Computed values

Q: What does DFT (LDA) give for Zr2Sn3Se10 [C2/m] (+0.8% uniaxial strain along [010])?
A: The DOS within ~0.4 eV of E_F is 0.168 states/eV per atom, the E_strain is 0.493 meV per atom and the uniaxial stress σ (positive in tension) is 0.788 GPa.

Task: estimate the DFT-r2SCAN result for Al₂Co₆GaZn₃ [Cmmm] (on the lattice of Ir6Zn3Al2Ga).
Answer: DOS within ~0.4 eV of E_F 0.871 states/eV per atom

Q: What does optPBE-vdW give for C₄N₅Se₃ [P-1] (on the lattice of C4N5S3)?
A: The DOS within ~0.4 eV of E_F is 0.186 states/eV per atom.

Q: What does BEEF-vdW give for Ba₃CaO₉Si₂ [P-3m1]?
A: The DOS within ~0.4 eV of E_F is 0.638 states/eV per atom.

Q: What does DFT-PBEsol give for ordered Ti₂MnRh₂AuAl₁.₅Ga₀.₅ [Fmm2] (+3% uniaxial strain along [010])?
A: The DOS within ~0.4 eV of E_F is 0.457 states/eV per atom, the E_strain is 7.295 meV per atom and the uniaxial stress σ (positive in tension) is 5.602 GPa.

Q: What does DFT (LDA) give for ordered NiGe₁.₅Si₀.₅ [Aem2] (at 4.5 GPa)?
A: The DOS within ~0.4 eV of E_F is 0.342 states/eV per atom.

Q: What does DFT-r2SCAN give for Cd₈Cu₃Ir [Pm-3m] (on the lattice of Cu3IrIn8)?
A: The DOS within ~0.4 eV of E_F is 0.393 states/eV per atom.

As measured, S8V5 (C2/m) has an ordered moment of 1.5 μB (for V, neutron diffraction).
Task: estimate the DFT-PBEsol result for S₈V₅ [C2/m].
Answer: DOS within ~0.4 eV of E_F 0.675 states/eV per atom, DOS spin polarization near E_F 18.26 % and largest on-site spin moment 1.389 Bohr magnetons

Task: estimate the DFT (LDA) result for Cu₄Ge₄Y₃ [Immm] (+3% uniaxial strain along [001]) (remark: doubtful: the average over energy may be far from the value at the Fermi level itself, and can even change the other way).
Answer: DOS within ~0.4 eV of E_F 0.235 states/eV per atom

Task: estimate the DFT-PBEsol result for CGe₂Si₁₁ [Imm2] (on the lattice of Sn2Si11C).
Answer: DOS within ~0.4 eV of E_F 0.077 states/eV per atom

Task: estimate the DFT-r2SCAN result for Hf6Zn4CdSi [Cmmm].
Answer: DOS within ~0.4 eV of E_F 0.670 states/eV per atom, modulus of rigidity (Hill average) 39.38 GPa, Young's modulus (Voigt–Reuss–Hill average) 106.3 GPa, Poisson's ratio ν_H in the Hill approximation 0.349, polycrystalline longitudinal sound velocity 3.882 km s⁻¹ and transverse sound velocity v_t of the polycrystalline aggregate 1.869 km s⁻¹

Task: estimate the PBEsol+SOC result for Cr4Al11 [P-1] (at 12 GPa) (remark: doubtful: the cells may differ in a second way, such as a distortion that only some of them made, so their differences needn't come from the stated change).
Answer: DOS within ~0.4 eV of E_F 0.513 states/eV per atom and largest on-site spin moment 0.001 Bohr magnetons